cuprite (Cu2O), under +6.75% shear between [001] and [110] / DFT (PBEsol) (remark: without LO-TO splitting) / ω_max(Γ): 664 cm^-1 [expt.: unstrained Cu2O (cuprite, Pn-3m): highest zone-centre phonon 605 cm⁻¹ (single crystal, infrared reflectance with Kramers-Kronig transformation)]
β-MnO2, -1.2% equibiaxial strain in (001) / PW91 (remark: doubtful: it includes the strain energy of another functional's geometry) / strain energy per atom: 12.49 meV/atom
Ga5N2As3 (space group Imm2), at 3 GPa / r2SCAN meta-GGA / a-axis lattice constant: 3.642 Å / unit-cell parameter b: 18.65 Å / c-axis lattice parameter: 5.018 Å / density: 5.859 g/cm3 / mean nearest-neighbour (NN) spacing: 2.127 Å
PtAsF (space group P3m1), P = 2 GPa / GW (G0W0@PBE) / calculated E_gap: 0.79 eV
MgPbS2 (space group Pmmn) / DFT (PBEsol) / S-wave velocity of the polycrystalline material: 2.402 km/s / Debye characteristic temperature from elastic data: 285.7 K
PbGe3Te4 (space group Pm) / r2SCAN+rVV10 / calculated minimum direct band gap: 0.753 eV
BaSr2Ti3O9 (space group P-3m1), +2.25% biaxial strain in the (0001) plane / rigid-ion Morse (force field) / average volume per atom: 12.8 Å³ per atom
ReFeB8 (space group C2/m) / PET-OMat-S (machine-learned potential) / average volume per atom: 7.9 Å³ per atom
NiB (space group Cmcm), ε_[001] = +1.5%, uniaxial / PET-MAD-S 1.6 (machine-learned potential) / lowest zone-center optical phonon frequency (negative if imaginary): 183.9 cm^-1
Ca2SnPCl3 (space group P4/mmm) / PET-OMat-S (machine-learned potential) / enthalpy of formation: -1.64 eV/atom
PbCdSeTe (space group R3m), ε_[0001] = -0.8%, uniaxial / r2SCAN meta-GGA / lowest zone-center optical phonon frequency (negative if imaginary): 47.41 cm^-1
Na3As-type Li3P / DFT (PBEsol) / a-axis lattice constant: 4.230 Å / c-axis lattice parameter: 7.557 Å / density: 1.469 g/cm3 [expt.: a = 4.27 Å (hP8), density 1.43 g/cm³ (hexagonal)]
MgCd5S3Te3 (space group Pm), +3.6% equibiaxial strain in (001) / DFT (PBE) / a-axis lattice constant: 7.877 Å / unit-cell parameter b: 4.565 Å / c-axis lattice parameter: 10.45 Å / density: 4.710 g/cm3 / mean nearest-neighbour (NN) spacing: 2.646 Å / minimum first-shell distance around Mg: 2.485 Å
MnFeTe2 (space group P-3m1), -0.5% equibiaxial strain in (0001) / r2SCAN+rVV10 / magnetic moment: 1.26 μ_B/atom
MgScGe2 (space group Amm2), -0.8% equibiaxial strain in (001) / DFT-LDA / average DOS within approximately ±0.2 eV of the Fermi level: 0.438 states/eV per atom / average electron speed at the Fermi level: 4.391 10⁵ m/s
In6NP2As3 (space group P3m1) / MACE-MPA-0 (machine-learned potential) / elastic tensor component C44: 21.71 GPa / Poisson's ratio (Voigt–Reuss–Hill average): 0.337 / calculated Vickers hardness (empirical relation): 3.396 GPa / isotropic aggregate VP: 4.183 km/s / S-wave velocity of the polycrystalline material: 2.073 km/s / Debye characteristic temperature from elastic data: 233.3 K
WZ GaAs / DFT (PBE) / elastic tensor component C33: 138.7 GPa / elastic tensor component C44: 32.38 GPa / Poisson's ratio (Voigt–Reuss–Hill average): 0.231 / calculated Vickers hardness (empirical relation): 6.033 GPa / isotropic aggregate VP: 4.748 km/s / S-wave velocity of the polycrystalline material: 2.809 km/s [expt.: GaAs (F-43m): Poisson's ratio 0.24, Knoop hardness 7.5 GPa, longitudinal speed of sound 5.24 km/s, transverse speed of sound 3.35 km/s (single crystal, 300 K, piezoelectrically active shear mode)]
PdCuAuSn (space group Pmm2), -3.6% equibiaxial strain in (100), other strain components zero / DFT (PBE) / calculated E_gap: 0.00 eV
Cs2InBiBrCl5 (space group I4mm), -2.25% uniaxial strain along [001], other dimensions held / PET-OMat-S (machine-learned potential) / strain energy per atom: 1.747 meV/atom / σ_uniaxial (tensile > 0): -0.679 GPa
BaTiO3 (space group P4mm), lattice fixed to that of PbTiO3 / revPBE+U / ε(0): 29.4 [expt.: unstrained BaTiO3 (P4mm): static permittivity 1700 (ceramic, 298 K)]
Sr2MgWO6 (space group I4/m), -3% equibiaxial strain in (001), other strain components zero / r2SCAN meta-GGA (remark: doubtful) / orientationally averaged effective hole mass (harmonic average): 2.059 m0
NaO (space group P42/mmc) / DFT (PBEsol) (remark: without LO-TO splitting) / ω_max(Γ): 411 cm^-1 [expt.: NaO (P-62m): highest zone-centre phonon 793 cm⁻¹ (powder, Raman spectroscopy)]
Fe6PdNi (space group P4/mmm), -3% equibiaxial strain in (001) / optB88-vdW / magnetic moment: 2.04 μ_B/atom
NdOCl (space group P4/nmm) / DFT (PBEsol) / average volume per atom: 17.5 Å³ per atom [expt.: volume 18.25 Å³/atom (diffraction)]
Ga2AlP3 (space group I-4m2), -0.5% uniaxial strain along [100] / DFT (PBEsol) / strain energy per atom: 0.234 meV/atom / σ_uniaxial (tensile > 0): -0.674 GPa
NbWMoSi6 (space group Imm2), P = 2 GPa / DFT (PBE) / average volume per atom: 13.9 Å³ per atom
rock-salt ZrN (space group Fm-3m) / RPBE / average DOS within approximately ±0.2 eV of the Fermi level: 0.343 states/eV per atom / average electron speed at the Fermi level: 9.959 10⁵ m/s
fluorite-type Al2Cu / DFT (PBE) / average DOS within approximately ±0.2 eV of the Fermi level: 0.281 states/eV per atom / average electron speed at the Fermi level: 11.44 10⁵ m/s / VRH shear modulus G: 53.69 GPa / E_VRH: 135.5 GPa / elastic tensor component C11: 153.5 GPa / elastic tensor component C12: 65.38 GPa [expt.: Al2Cu (I4/mcm): shear modulus 41.4 GPa (4.2 K, ultrasonic pulse-echo), Young's modulus 103 GPa]
RbLuSe2 (space group R-3m) / DFT (PBE) / average volume per atom: 30.0 Å³ per atom [expt.: volume 29.06 Å³/atom (153 K, diffraction)]
CrBr3 (space group R-3) / optB86b-vdW / calculated E_gap: 1.25 eV [expt.: optical gap 1.48 eV (1.6 K, photoluminescence)]
ordered Si0.5Ge2.5N4 (space group Pm) / RPBE / calculated minimum direct band gap: 2.727 eV
Li2Au3F6 (space group C2/m) / SevenNet-l3i5 (machine-learned potential) / average volume per atom: 14.3 Å³ per atom